Calculations on fluoroperovskite TlCaF3 with MS1 yield a theoretical minimum direct energy gap of 4.774 eV.
Calculations on Ba6MgAu (space group #139) with HSE06 yield a theoretical energy band gap of 0.00 eV.
With r²SCAN, we obtain for a sheet of HfZrS2Te2 (+1% uniaxial strain in its plane, at right angles to a shortest lattice vector) a strain energy per atom of 0.756 meV/atom and a 2D uniaxial stress σ (positive in tension) of 0.641 N/m.
Calculations on TaPCl (space group #8) (+2% isotropic strain within the (001) plane) with r²SCAN yield a density of states within about 0.2 eV of the Fermi energy of 0.239 states/eV per atom.
With SOGGA, we obtain for Zr4Ni (space group #139) an average volume per atom of 19.5 A^3/atom.
With PBEsol, we obtain for ScTiSnN (space group #187) a formation enthalpy of -1.32 eV per atom.
Calculations on CdGaAsSe (space group #160) with rSCAN yield an electron band mass of 0.04 m_0.
With LDA, we obtain for Na3Ba3As2Bi (space group P-62m) an electron band mass of 0.09 m_0.
With rVV10, we obtain for Pt4Ni3 (space group #146) (ferromagnetic configuration) a density of states within about 0.4 eV of the Fermi energy of 1.513 states/eV per atom, a spin polarization around the Fermi energy of -41.82 % and a largest atomic spin magnetic moment of 0.782 μ_B.
With r²SCAN, we obtain for A15 Zr3Au (space group Pm-3n) (+3% biaxial strain in the (111) plane) an average volume per atom of 21.5 A^3/atom. In the lab, unstrained Zr3Au (Pm-3n) shows a volume of 20.64 Å³/atom (diffraction).
Calculations on Rb2Pt3S4 (space group #69) (-3% isotropic strain within the (001) plane) with PBEsol yield an average volume per atom of 24.0 A^3/atom. Experimentally, unstrained Rb2Pt3S4 (Fmmm) has a volume of 25.59 Å³/atom (diffraction).
Calculations on MgCdMo2O8 (space group #3) with PBEsol yield an average volume per atom of 11.7 A^3/atom.